| Compound | Symmetry | Theory | Result | measured |
|---|---|---|---|---|
| GaAl₄P₅ | Imm2 | r2SCAN | stiffness matrix element C11 170 GPa; stiffness matrix element C12 34.4 GPa; stiffness matrix element C13 66.1 GPa; stiffness matrix element C22 170 GPa; stiffness matrix element C23 66.2 GPa; stiffness matrix element C33 138 GPa | - |
| NaAs | P2₁2₁2₁ | r2SCAN | stiffness matrix element C11 49.8 GPa; stiffness matrix element C12 17.8 GPa; stiffness matrix element C13 16.9 GPa; stiffness matrix element C22 38.0 GPa; stiffness matrix element C23 16.5 GPa; stiffness matrix element C33 42.6 GPa | - |
| TiMnCoSi | F4̄3m | r2SCAN | stiffness matrix element C11 456 GPa; stiffness matrix element C12 131 GPa; stiffness matrix element C44 149 GPa | - |
| BaGeTeO₆ | P312 | r2SCAN | stiffness matrix element C11 233 GPa; stiffness matrix element C12 99.8 GPa; stiffness matrix element C13 54.1 GPa; stiffness matrix element C33 133 GPa; stiffness matrix element C44 38.4 GPa; stiffness matrix element C15 -18.7 GPa | - |
| strontium bismuth tantalate (SrBi₂Ta₂O₉) | Cmc2₁ | r2SCAN+rVV10 and r2SCAN | stiffness matrix element C44 88.1 GPa; stiffness matrix element C55 17.6 GPa; stiffness matrix element C66 6.4 GPa | - |
| InAl₃Te₄ | P6₃mc | r2SCAN+rVV10 and r2SCAN | stiffness matrix element C11 71.4 GPa; stiffness matrix element C12 20.3 GPa; stiffness matrix element C13 8.8 GPa; stiffness matrix element C33 28.7 GPa; stiffness matrix element C44 8.6 GPa | - |
| BaZnOTe | P6₃mc | r2SCAN+rVV10 and r2SCAN | stiffness matrix element C11 89.3 GPa; stiffness matrix element C12 51.3 GPa; stiffness matrix element C13 31.4 GPa; stiffness matrix element C33 65.5 GPa; stiffness matrix element C44 21.2 GPa | - |
| Ag₂MnGeSe₄ | Pmn2₁ | r2SCAN+rVV10 and PBEsol+U | stiffness matrix element C11 67.0 GPa; stiffness matrix element C12 40.8 GPa; stiffness matrix element C13 33.8 GPa; stiffness matrix element C22 71.1 GPa; stiffness matrix element C23 45.3 GPa; stiffness matrix element C33 82.7 GPa | - |
| lithium metagermanate (Li₂GeO₃) | Cmc2₁ | r2SCAN | stiffness matrix element C44 55.9 GPa; stiffness matrix element C55 46.6 GPa; stiffness matrix element C66 37.8 GPa | - |
| neodymium metaphosphate (NdP₃O₉) | C222₁ | r2SCAN | stiffness matrix element C11 178 GPa; stiffness matrix element C12 72.1 GPa; stiffness matrix element C13 30.4 GPa; stiffness matrix element C22 163 GPa; stiffness matrix element C23 13.9 GPa; stiffness matrix element C33 135 GPa | - |
| Cu₂InGaTe₂Se₂ | C2 | r2SCAN+rVV10 and r2SCAN | stiffness matrix element C11 100 GPa; stiffness matrix element C12 50.2 GPa; stiffness matrix element C13 30.5 GPa; stiffness matrix element C22 80.8 GPa; stiffness matrix element C23 50.2 GPa; stiffness matrix element C33 103 GPa | - |
| MgZnO₂ | P3m1 | r2SCAN | stiffness matrix element C11 208 GPa; stiffness matrix element C12 116 GPa; stiffness matrix element C13 102 GPa; stiffness matrix element C33 180 GPa; stiffness matrix element C44 47.0 GPa; stiffness matrix element C14 -1.1 GPa | - |
| LiNdTi2O6 | Pmc21 | r2SCAN | stiffness matrix element C11 279 GPa; stiffness matrix element C12 117 GPa; stiffness matrix element C13 108 GPa; stiffness matrix element C22 274 GPa; stiffness matrix element C23 68.5 GPa; stiffness matrix element C33 187 GPa | - |
| NiFeV₄O₁₂ | C2 | r2SCAN+U and HSE06 | stiffness matrix element C11 116 GPa; stiffness matrix element C12 51.1 GPa; stiffness matrix element C13 48.1 GPa; stiffness matrix element C22 93.5 GPa; stiffness matrix element C23 40.4 GPa; stiffness matrix element C33 119 GPa | - |
| MgZnTe2 | Pmc21 | r2SCAN+rVV10 and r2SCAN | stiffness matrix element C11 69.1 GPa; stiffness matrix element C12 34.2 GPa; stiffness matrix element C13 27.0 GPa; stiffness matrix element C22 69.8 GPa; stiffness matrix element C23 29.9 GPa; stiffness matrix element C33 80.4 GPa | - |
| kesterite copper zinc germanium sulfide | - | r2SCAN | stiffness matrix element C16 -0.5 GPa | - |
| Y₆ZnGe₂S₁₄ | P3 | r2SCAN | stiffness matrix element C11 116 GPa; stiffness matrix element C12 43.5 GPa; stiffness matrix element C13 54.9 GPa; stiffness matrix element C33 63.2 GPa; stiffness matrix element C44 42.2 GPa; stiffness matrix element C14 4.0 GPa | - |
| GePN₃ | P2₁ | r2SCAN | stiffness matrix element C11 198 GPa; stiffness matrix element C12 26.3 GPa; stiffness matrix element C13 61.0 GPa; stiffness matrix element C22 320 GPa; stiffness matrix element C23 54.7 GPa; stiffness matrix element C33 316 GPa | - |
| Mg(IO3)2 | P21 | r2SCAN | stiffness matrix element C11 101 GPa; stiffness matrix element C12 19.5 GPa; stiffness matrix element C13 23.0 GPa; stiffness matrix element C22 26.9 GPa; stiffness matrix element C23 29.0 GPa; stiffness matrix element C33 102 GPa | - |
| alpha-quartz SiO2 | P3221 | r2SCAN | stiffness matrix element C11 85.8 GPa; stiffness matrix element C12 8.4 GPa; stiffness matrix element C13 12.0 GPa; stiffness matrix element C33 106 GPa; stiffness matrix element C44 58.9 GPa; stiffness matrix element C14 18.3 GPa | C11 = 87 GPa (α quartz, single crystal), C12 = 7.09 GPa (α-quartz, single crystal, 293 K, ultrasonic), C13 = 11.93 GPa (α-quartz), C33 = 107.1 GPa (alpha quartz, single crystal), C44 = 58.14 GPa (303 K, resonant ultrasound spectroscopy) |
| wurtzite-stannite Cu₂HgGeS₄ | Pmn2₁ | r2SCAN | stiffness matrix element C44 24.5 GPa; stiffness matrix element C55 25.7 GPa; stiffness matrix element C66 26.4 GPa | - |
| Ag₃InGa₂Se₆ | I4̄ | r2SCAN+rVV10 and r2SCAN | stiffness matrix element C16 0.1 GPa | - |
| InGa₂N₃ | Cc | r2SCAN | stiffness matrix element C44 78.8 GPa; stiffness matrix element C55 74.3 GPa; stiffness matrix element C66 102 GPa; stiffness matrix element C15 38.7 GPa; stiffness matrix element C25 -35.7 GPa; stiffness matrix element C35 0.6 GPa | - |
| orthorhombic beryllium silicon nitride | Pna2₁ | r2SCAN | stiffness matrix element C44 168 GPa; stiffness matrix element C55 160 GPa; stiffness matrix element C66 195 GPa | - |
| SrLaPS | R3m | r2SCAN+rVV10 and r2SCAN | stiffness matrix element C11 116 GPa; stiffness matrix element C12 33.8 GPa; stiffness matrix element C13 40.7 GPa; stiffness matrix element C33 98.0 GPa; stiffness matrix element C44 46.9 GPa; stiffness matrix element C14 12.0 GPa | - |
| Zn2Sn2SbP3 | C2 | r2SCAN+rVV10 and r2SCAN | stiffness matrix element C11 120 GPa; stiffness matrix element C12 51.0 GPa; stiffness matrix element C13 35.1 GPa; stiffness matrix element C22 102 GPa; stiffness matrix element C23 50.9 GPa; stiffness matrix element C33 116 GPa | - |
| Zn₃GaAlSe₆ | R3 | r2SCAN | stiffness matrix element C15 -0.1 GPa | - |
| Ca7NbSi4O17F | Pc | r2SCAN | stiffness matrix element C11 197 GPa; stiffness matrix element C12 71.0 GPa; stiffness matrix element C13 61.8 GPa; stiffness matrix element C22 176 GPa; stiffness matrix element C23 63.0 GPa; stiffness matrix element C33 160 GPa | - |
| TiMnRuSb | F-43m | r2SCAN | stiffness matrix element C11 382 GPa; stiffness matrix element C12 137 GPa; stiffness matrix element C44 116 GPa | - |
| Mg₂Sn₂As₃P | C2 | r2SCAN+rVV10 and r2SCAN | stiffness matrix element C11 91.5 GPa; stiffness matrix element C12 46.8 GPa; stiffness matrix element C13 33.3 GPa; stiffness matrix element C22 80.8 GPa; stiffness matrix element C23 46.0 GPa; stiffness matrix element C33 91.0 GPa | - |
| In₂SbP | I4̄2d | r2SCAN+rVV10 and r2SCAN | stiffness matrix element C11 81.5 GPa; stiffness matrix element C12 44.7 GPa; stiffness matrix element C13 45.3 GPa; stiffness matrix element C33 80.1 GPa; stiffness matrix element C44 37.2 GPa; stiffness matrix element C66 35.9 GPa | - |
| KSmGeSe₄ | P2₁ | r2SCAN+rVV10 and r2SCAN | stiffness matrix element C11 65.8 GPa; stiffness matrix element C12 15.0 GPa; stiffness matrix element C13 12.1 GPa; stiffness matrix element C22 62.1 GPa; stiffness matrix element C23 10.4 GPa; stiffness matrix element C33 37.0 GPa | - |